Calculated properties

When unstrained SiC (3C (zinc blende), F-43m) is measured, the highest zone-centre phonon is 797.5 cm⁻¹ (292 K, FTIR reflectance). Calculations on SiC (P-6m2) (-1% biaxial strain in the (0001) plane) with GFN1-xTB (tight binding) (remark: doubtful: it relaxed to a cell whose proportions differ from the given one's by over 8%; without LO-TO splitting) yield an ω_max(Γ) of 945 cm-1.

Experiment gives PdO (P42/mmc) at ambient pressure a highest zone-centre phonon of 651 cm⁻¹ (single crystal, polarized Raman scattering). With GGA-PBEsol, we obtain for palladinite (PdO) (under 15 GPa pressure) (remark: without LO-TO splitting) an ω_max(Γ) of 660 cm-1.

Calculations on TaW3 (Cmmm) with rev-vdW-DF2 (remark: without LO-TO splitting) yield an ω_max(Γ) of 210 cm-1.

Calculations on Ni3Hf2S2 (R-3m) with PET-OMat-S (machine-learned potential) (remark: without LO-TO splitting) yield an ω_max(Γ) of 338 cm-1.